Q: What does r2SCAN+rVV10 give for Cu2ZnGeTe3S (Cm)?
A: The mean phonon frequency (Cu) is 129 cm-1, the mean phonon frequency (Zn) is 135 cm-1, the mean phonon frequency (Ge) is 179 cm-1, the mean phonon frequency (Te) is 119 cm-1 and the mean phonon frequency (S) is 261 cm-1.

Task: estimate the r2SCAN meta-GGA result for KLi6BiO6 (R-3m).
Answer: mean phonon frequency (K) 114 cm-1, mean phonon frequency (Li) 458 cm-1, mean phonon frequency (Bi) 156 cm-1 and mean phonon frequency (O) 392 cm-1

Task: estimate the r2SCAN+U+rVV10 result for Cs3Cr2Cl9 (P63/mmc).
Answer: mean phonon frequency (Cs) 59 cm-1, mean phonon frequency (Cr) 246 cm-1 and mean phonon frequency (Cl) 175 cm-1

Task: estimate the r2SCAN+rVV10 result for tetraindium tritelluride (Pnnm).
Answer: mean phonon frequency (In) 91 cm-1 and mean phonon frequency (Te) 92 cm-1

Q: What does r2SCAN meta-GGA give for Gd2Ir2O7 (Fd-3m)?
A: The mean phonon frequency (Gd) is 126 cm-1, the mean phonon frequency (Ir) is 191 cm-1 and the mean phonon frequency (O) is 451 cm-1.

Task: estimate the r2SCAN meta-GGA result for TaNiP (Pnma).
Answer: mean phonon frequency 227 cm-1, Debye temperature of the mean phonon frequency 435 K, widest phonon gap 97 cm-1, zero point energy 42.2 meV/atom and isochoric specific heat at 298 K 0.246 J/(g K)

Task: estimate the r2SCAN+U result for NiCrV4O12 (P1).
Answer: mean phonon frequency (Ni) 197 cm-1, mean phonon frequency (Cr) 281 cm-1, mean phonon frequency (V) 384 cm-1 and mean phonon frequency (O) 427 cm-1

Q: What does r2SCAN meta-GGA give for scheelite-type samarium arsenate?
A: The mean phonon frequency (Sm) is 142 cm-1, the mean phonon frequency (As) is 334 cm-1 and the mean phonon frequency (O) is 470 cm-1.

Q: What does r2SCAN meta-GGA give for Tb4N2Se3 (C2/m)?
A: The mean phonon frequency (Tb) is 124 cm-1, the mean phonon frequency (N) is 472 cm-1 and the mean phonon frequency (Se) is 139 cm-1.

Task: estimate the r2SCAN+rVV10 result for MnPtSe4 (C2/m).
Answer: mean phonon frequency (Mn) 209 cm-1, mean phonon frequency (Pt) 137 cm-1 and mean phonon frequency (Se) 157 cm-1

Task: estimate the r2SCAN+rVV10 result for Ge2Sb2Se5 (P-3m1).
Answer: mean phonon frequency 114 cm-1, Debye temperature of the mean phonon frequency 220 K, widest phonon gap 0 cm-1, zero point energy 21.3 meV/atom and isochoric specific heat at 298 K 0.278 J/(g K)

Task: estimate the r2SCAN meta-GGA result for Li2SnS3 (C2/c).
Answer: mean phonon frequency (Li) 222 cm-1, mean phonon frequency (Sn) 139 cm-1 and mean phonon frequency (S) 221 cm-1

Task: estimate the r2SCAN meta-GGA result for Sr5Cu2O8 (I4/mmm).
Answer: mean phonon frequency (Sr) 142 cm-1, mean phonon frequency (Cu) 269 cm-1 and mean phonon frequency (O) 380 cm-1

Q: What does r2SCAN meta-GGA give for neodymium tetraboride (P4/mbm)?
A: The mean phonon frequency (Nd) is 137 cm-1 and the mean phonon frequency (B) is 645 cm-1.

Q: What does r2SCAN meta-GGA give for NaAl(PO4)F (C2/c)?
A: The mean phonon frequency (Na) is 210 cm-1, the mean phonon frequency (Al) is 431 cm-1, the mean phonon frequency (P) is 659 cm-1, the mean phonon frequency (O) is 542 cm-1 and the mean phonon frequency (F) is 385 cm-1.

Q: What does r2SCAN meta-GGA give for Zr3ON (R-3)?
A: The mean phonon frequency (Zr) is 190 cm-1, the mean phonon frequency (O) is 384 cm-1 and the mean phonon frequency (N) is 480 cm-1.

Task: estimate the r2SCAN+U result for manganese sulfite (R-3).
Answer: mean phonon frequency (Mn) 173 cm-1, mean phonon frequency (S) 499 cm-1 and mean phonon frequency (O) 449 cm-1

Task: estimate the r2SCAN+rVV10 result for Hg3CdTe4 (Pmn21).
Answer: mean phonon frequency 87 cm-1, Debye temperature of the mean phonon frequency 168 K, widest phonon gap 24 cm-1, zero point energy 16.3 meV/atom and isochoric specific heat at 298 K 0.160 J/(g K)

Q: What does r2SCAN+rVV10 give for MgAl2Se2S2 (R-3m)?
A: The mean phonon frequency (Mg) is 234 cm-1, the mean phonon frequency (Al) is 317 cm-1, the mean phonon frequency (Se) is 152 cm-1 and the mean phonon frequency (S) is 247 cm-1.

In the lab, Cu2ZnGeSe4 (I-42m) shows a Debye temperature of 260 K (polycrystal, from elastic constants, from ultrasonic pulse-echo speeds of sound).
Task: estimate the r2SCAN meta-GGA result for stannite Cu2ZnGeSe4 (I-42m).
Answer: mean phonon frequency 152 cm-1, Debye temperature of the mean phonon frequency 291 K, widest phonon gap 27 cm-1, zero point energy 28.2 meV/atom and isochoric specific heat at 298 K 0.326 J/(g K)

Q: What does r2SCAN meta-GGA give for IrO(PO4) (C2/c)?
A: The mean phonon frequency (Ir) is 202 cm-1, the mean phonon frequency (P) is 607 cm-1 and the mean phonon frequency (O) is 513 cm-1.

Task: estimate the r2SCAN meta-GGA result for SrZnV2O7 (P21/c).
Answer: mean phonon frequency (Sr) 131 cm-1, mean phonon frequency (Zn) 171 cm-1, mean phonon frequency (V) 413 cm-1 and mean phonon frequency (O) 430 cm-1

Task: estimate the r2SCAN meta-GGA result for Ba2IrNbO6 (Fm-3m).
Answer: mean phonon frequency (Ba) 113 cm-1, mean phonon frequency (Ir) 185 cm-1, mean phonon frequency (Nb) 260 cm-1 and mean phonon frequency (O) 421 cm-1

Task: estimate the r2SCAN+U result for Y2FeRuO7 (Imma).
Answer: mean phonon frequency 346 cm-1, Debye temperature of the mean phonon frequency 663 K, widest phonon gap 0 cm-1, zero point energy 64.3 meV/atom and isochoric specific heat at 298 K 0.478 J/(g K)

Q: What does r2SCAN meta-GGA give for BaNi12B6 (R-3m)?
A: The mean phonon frequency (Ba) is 111 cm-1, the mean phonon frequency (Ni) is 220 cm-1 and the mean phonon frequency (B) is 490 cm-1.

Task: estimate the r2SCAN+rVV10 result for C2H4LiNaO5 (P-1).
Answer: mean phonon frequency (Na) 197 cm-1, mean phonon frequency (Li) 437 cm-1, mean phonon frequency (H) 1640 cm-1, mean phonon frequency (C) 901 cm-1 and mean phonon frequency (O) 442 cm-1

Task: estimate the r2SCAN meta-GGA result for manganese gallium selenide (I-42m).
Answer: mean phonon frequency (Mn) 164 cm-1, mean phonon frequency (Ga) 173 cm-1 and mean phonon frequency (Se) 148 cm-1

Task: estimate the r2SCAN meta-GGA result for La2Pt2O7 (Fd-3m).
Answer: mean phonon frequency (La) 141 cm-1, mean phonon frequency (Pt) 186 cm-1 and mean phonon frequency (O) 437 cm-1

Task: estimate the r2SCAN meta-GGA result for AgRh(PO4)2 (P-1).
Answer: mean phonon frequency (Ag) 127 cm-1, mean phonon frequency (Rh) 270 cm-1, mean phonon frequency (P) 585 cm-1 and mean phonon frequency (O) 499 cm-1

Q: What does r2SCAN+rVV10 give for Mg2CdSe3 (Cc)?
A: The mean phonon frequency (Mg) is 251 cm-1, the mean phonon frequency (Cd) is 100 cm-1 and the mean phonon frequency (Se) is 140 cm-1.

Task: estimate the r2SCAN meta-GGA result for Hf5Al2C3 (R-3m).
Answer: mean phonon frequency (Hf) 151 cm-1, mean phonon frequency (Al) 206 cm-1 and mean phonon frequency (C) 584 cm-1

Task: estimate the r2SCAN+rVV10 result for Cs2Ag2ZrTe4 (C222).
Answer: mean phonon frequency (Cs) 53 cm-1, mean phonon frequency (Ag) 82 cm-1, mean phonon frequency (Zr) 183 cm-1 and mean phonon frequency (Te) 99 cm-1